Simulation summary

TaF4 [I4/mmm], -1% biaxial strain in the (001) plane; HSE06+D3(BJ); volume: 13.1 Å³/atom
K4SiGeP4 [I222], -1% uniaxial strain along [001]; r2SCAN meta-GGA; volume: 27.6 Å³/atom
In3Al2P2As3 [Imm2]; BLYP; volume: 27.5 Å³/atom
ordered In0.75Al0.25Sb [Pmm2]; GGA-PBEsol; volume: 33.1 Å³/atom
Cu3As [Pm-3m]; optB88-vdW; volume: 24.5 Å³/atom [experiment: Cu3As (P-3c1): volume = 13.48 Å³/atom (diffraction)]
NbRu2Ge [Fm-3m]; optB88-vdW; volume: 15.1 Å³/atom
Ni3AgN [Pm-3m], -1.5% biaxial strain in the (001) plane; DFT-LDA; volume: 10.2 Å³/atom
WRuCoNi [Pmmm]; PET-OMat-S (machine-learned potential); volume: 12.7 Å³/atom
SrZn2GaGe [Fmm2]; PBEsol+D3(BJ); volume: 18.8 Å³/atom
SrTa2Pt2 [I4/mmm]; PET-OMat-S (machine-learned potential); volume: 22.4 Å³/atom
4H-Ag [P6_3/mmc], +2.4% uniaxial strain along [11-20]; r²SCAN+D3(BJ); volume: 17.0 Å³/atom [experiment: unstrained Ag (P63/mmc): volume = 18.04 Å³/atom (diffraction)]
scheelite-type LaAsO4; rev-vdW-DF2; volume: 13.4 Å³/atom
NiSn [P63/mmc], +0.75% uniaxial strain along [0001]; PET-MAD-S 1.6 (machine-learned potential); volume: 17.0 Å³/atom [experiment: unstrained NiSn (P63/mmc): volume = 18.18 Å³/atom (diffraction)]
SnO [P6_3mc]; rVV10; volume: 19.9 Å³/atom [experiment: SnO (P4/nmm): volume = 17.48 Å³/atom (diffraction)]
CdSnPAs [R3m]; DFT-LDA; volume: 25.8 Å³/atom
ordered Ta0.25Nb0.75Se2 [R-3m]; r²SCAN+D3(BJ); volume: 22.4 Å³/atom
Ta2Si [P-3m1], -3% biaxial strain in the (10-10) plane; rVV10; volume: 17.8 Å³/atom
SrMg2N2 [P-3m1], +1% biaxial strain in the (0001) plane; vdW-DF; volume: 15.5 Å³/atom
SrCaCdAsSb [Cmc2_1], +2% uniaxial strain along [100]; r2SCAN meta-GGA; volume: 29.8 Å³/atom
In5Al2As7 [R3m]; r2SCAN meta-GGA; volume: 26.8 Å³/atom
ordered Hg0.25Zn0.75Se [R3m]; GGA-PBEsol; volume: 23.9 Å³/atom
Nb2N2SO [P-1]; GGA-PBEsol; volume: 12.0 Å³/atom
B2 CoGa, +2% biaxial strain in the (111) plane; MACE-MPA-0 (machine-learned potential); volume: 12.3 Å³/atom [experiment: unstrained CoGa (Pm-3m): volume = 11.92 Å³/atom (diffraction)]
Ca3Ga2O6 [I4/mmm], at 9 GPa; r²SCAN+D3(BJ)-ATM; volume: 11.5 Å³/atom